Simulation summary

BeO (space group P42/mnm) was studied in GW (G₀W₀@PBE), where its theoretical minimum vertical band gap equals 9.999 eV. In the lab, BeO (P63mc) shows a band gap of 10.6 eV.

Within MACE-MPA-0 (machine-learned potential), Pb₃Sn₂BeTe₆ (space group C2/m, No. 12) is found to have an atomic volume of 32.3 Å³/atom.

Within HSE06, MgB₂GeO₆ (space group R-3, No. 148) (under 2 GPa) is found to have a theoretical band gap E_g of 6.72 eV.

VWB₄ (space group Pmma, No. 51) was studied in r2SCAN+rVV10, where its atomic volume equals 8.2 Å³/atom.

Within HSE06, CsKI₂O₆ (space group Pm, No. 6) is found to have a theoretical band gap E_g of 4.21 eV.

K₂CaHfSe₄ (space group P2/m, No. 10) was studied in PBEsol, where its reciprocal of the direction-averaged inverse hole effective mass equals 0.400 m0.

Within PET-OMAD-S (machine-learned potential), Sr₂HgAsSb (space group Cmc2₁, No. 36) (biaxially strained by +1% in the (001) plane) is found to have a strain energy of 1.419 meV/atom and a half-trace of the in-plane stress tensor (compression negative) of 0.816 GPa.

PtPd (space group Pmmn) was studied in SevenNet-l3i5 (machine-learned potential), where its Voigt–Reuss–Hill shear modulus equals 59.84 GPa, its isotropic Young's modulus in the Voigt–Reuss–Hill (VRH) scheme equals 164.2 GPa, its Poisson's ratio ν_H in the Hill approximation equals 0.372, its speed of sound (longitudinal, polycrystalline) equals 4.273 km s⁻¹, its v_t (polycrystal) equals 1.926 km s⁻¹ and its Θ_D (elastic) equals 259.2 K.

Ta₃Co₄Ge₄ (space group Immm, No. 71) was studied in MS-PBEl, where its N(E) within ~0.4 eV of E_F equals 0.541 states/eV per atom.

Within PBE0@PBE, NaBa2O6I (space group Fm-3m) is found to have a theoretical minimum vertical band gap of 4.985 eV.

Within SevenNet-0 (machine-learned potential), TiIr₂Ni (space group I-4m2, No. 119) (remark: without LO-TO splitting) is found to have a maximum zone-center phonon frequency (no LO-TO splitting) of 209 cm-1.

Sr2Ni4Mg3Zn3 (space group P6/mmm) was studied in HSE06, where its N(E) within ~0.4 eV of E_F equals 0.394 states/eV per atom.

C₄H₂₀B₄Cl₂N₂O₆ (space group P-1, No. 2) (under 2 GPa) was studied in optB86b-vdW, where its theoretical minimum vertical band gap equals 3.881 eV.

Within r2SCAN, CdZn₄SeTe₄ (space group Cm, No. 8) is found to have a ΔH_f of -0.58 eV/atom.

Ga₂CrTeO₈ (space group Cmmm, No. 65) was studied in r2SCAN, where its a-axis lattice constant equals 6.284 Å, its unit-cell parameter b equals 6.525 Å, its c-axis lattice parameter equals 5.989 Å, its ρ equals 6.047 g/cc, its mean nearest-neighbor separation equals 1.910 Å and its min. Ga–1NN distance equals 1.945 Å.

VTa8 (space group I4/mmm) (on the lattice of VMo8) was studied in PBEsol, where its incompressibility equals 328 GPa.

Within HSE06, LaPdCuZn (space group R3m, No. 160) is found to have an atomic volume of 20.5 Å³/atom.

C₆NH₆Br₃ (space group P2₁/m, No. 11) (biaxially strained by -1% in the (001) plane) was studied in HSE06@PBE, where its theoretical band gap E_g equals 4.47 eV.

Cu6CAs2 (space group P-31m) (at 10 GPa) was studied in HSE06, where its theoretical band gap E_g equals 0.00 eV.

Within vdW-DF-C09, MgCdCl2 (space group P63/mmc) is found to have a ΔH_f of -1.47 eV/atom.

BaMg₂Si₂O₇ (space group C2/c, No. 15) was studied in r2SCAN, where its atomic volume equals 13.2 Å³/atom. Experimentally, it has a volume of 13.19 Å³/atom (diffraction).

TiFe₂Ga₅ (space group I4/mmm, No. 139) was studied in r2SCAN, where its atomic volume equals 14.1 Å³/atom.

TaFeIrNi (space group Pmmm, No. 47) was studied in r2SCAN, where its ΔH_f equals -0.37 eV/atom.

Pb3ZnSTe3 (space group R3m) (on the lattice of Cd3ZnSTe3) was studied in LDA (remark: doubtful: a control may not isolate what it is meant to, or may not be quite as described), where its reciprocal of the direction-averaged inverse hole effective mass equals 0.844 m0.

Within HSE06, RaPtCl₆ (space group R-3m, No. 166) (+1.5% biaxial strain in (0001), no Poisson relaxation) is found to have a theoretical band gap E_g of 3.09 eV.

Mo₅Ru (space group C2/m, No. 12) was studied in r2SCAN, where its average nearest-neighbor distance at the 12-coordinate Ru site equals 2.744 Å.

BaLaAgSe3 (space group P21/m) was studied in PBE0, where its theoretical minimum vertical band gap equals 2.648 eV and its median optical transition energy equals 6.829 eV.

HgZn₃S₄ (space group P3m1, No. 156) (biaxially strained by -2% in the (0001) plane) was studied in r2SCAN, where its atomic volume equals 20.5 Å³/atom.

Cr₂Ru₅Rh₅ (space group P-4m2, No. 115) was studied in r2SCAN, where its ρ equals 11.69 g/cc, its mean nearest-neighbor separation equals 2.615 Å, its a-axis lattice constant equals 3.780 Å and its c-axis lattice parameter equals 11.17 Å.

CsKHgPb (space group Ama2, No. 40) was studied in r2SCAN, where its Θ_D (elastic) equals 90.55 K.

CaAg₂SnS₄ (space group I222, No. 23) was studied in AM05, where its atomic volume equals 23.0 Å³/atom.

Pb₇SSe₄Te₂ (space group R-3m, No. 166) (uniaxially strained by -0.8% along [11-20]) was studied in PBEsol (remark: doubtful: the gap is so narrow that the bands may be inverted), where its reciprocal of the direction-averaged inverse hole effective mass equals 0.103 m0.